[HSE] In2TeSe2 in No. 109: theoretical electronic band gap = 2.2 eV
[r2SCAN+rVV10] Pt2Ga2Te5 in P-3m1: crystal density = 8.28 g/cm^3, energy relative to the most stable decomposition products = 156 meV per atom, E_coh per atom = 3.72 eV per atom, electronic DOS g(EF) = 0.39 per eV per atom
[r²SCAN] Gd5Ru2O12 in No. 12: incompressibility = 162 GPa
[HSE] MgSc2ZrO6 in No. 146: theoretical minimum direct band gap = 6.22 eV, theoretical Eg (with SOC) = 6.13 eV
[r2SCAN+rVV10] MgSe2 in No. 166: crystal density = 4.12 g/cm^3, E_coh per atom = 3.28 eV per atom
[AMSET (on r2SCAN's bands)] Cu2MgGeSe4 in No. 7, light: sun, lifetime: 1, gap: HSE06, bands: semilocal: electron mobility μn in the solar cell = 1427.4 cm² V⁻¹ s⁻¹, μh in the photovoltaic cell = 51.4 cm² V⁻¹ s⁻¹
[r2SCAN+rVV10] ThTe2I2 in No. 2: volume = 41 Å^3/atom; vs measured: ThTe2I2 (C2/m): volume 39.44 Å³/atom (diffraction)
[r2SCAN+rVV10] La3As4 in No. 2: ΔEf = -1.5 eV per atom
[r²SCAN] MAB phase Mn2AlB2: incompressibility = 138 GPa
[r²SCAN] Au5Ge3F in No. 1: crystal density = 11.89 g/cm^3, energy relative to the most stable decomposition products = 49 meV per atom, E_coh per atom = 3.61 eV per atom, electronic DOS g(EF) = 0.18 per eV per atom
[r²SCAN] Na2Mg6(CO3)7 in No. 165: shear modulus μ = 61 GPa, E = 154 GPa
[HSEsol] BaSbTe3 in P212121: theoretical electronic band gap = 0.7 eV
[r2SCAN+rVV10] Hg2Se in C2/c: volume = 27 Å^3/atom
[r2SCAN+rVV10] Bi2Sb in No. 166: theoretical electronic band gap = 0.0 eV
[r2SCAN+rVV10] CuMgGe3N5 in No. 4: volume = 11 Å^3/atom
[r2SCAN+rVV10] Th5CdAs2Se2 in No. 166: ΔEf = -1.3 eV per atom
[r²SCAN] Mg2ScNbO6 in No. 146: theoretical electronic band gap = 4.5 eV
[r2SCAN+rVV10] SiSe2 in I-42d: crystal density = 4.03 g/cm^3, E_coh per atom = 3.91 eV per atom; vs measured: SiSe2 (Ibam): density 3.65 g/cm³; SiSe2 (phase not stated): cohesive energy 3.61 eV per atom (heats of formation)
[r2SCAN+rVV10] CsIBr2 in No. 62, (210) face: surface energy σ = 0.2 J/m²
[r²SCAN] Nb2Fe in No. 123: net magnetic moment μ = 0.4 μB/atom
[the RPA on formation and cohesion (on r2SCAN's orbitals)] K2Pd3Ge in R-3m: compound formation energy from RPA total energies = -0.22 eV per atom
[r2SCAN+rVV10] In2BiSb in P2/m, (100) surface: surface energy σ = 0.4 J/m²
[r2SCAN+rVV10] YZrAsS5 in No. 1, spin polarization neglected: crystal density = 4.13 g/cm^3, E_coh per atom = 5.01 eV per atom
[r2SCAN+rVV10] Cu3AsP in P-3m1: crystal density = 6.68 g/cm^3, energy relative to the most stable decomposition products = 14 meV per atom, E_coh per atom = 3.86 eV per atom, electronic DOS g(EF) = 0.37 per eV per atom